Crystal	Symmetry	Theory	Volume [Å³/atom]	experimental value
vanadium monoxide	Cmcm, orthorhombic	DFT (PBEsol)	8.5	VO (Fm-3m): volume 8.57 Å³/atom (diffraction)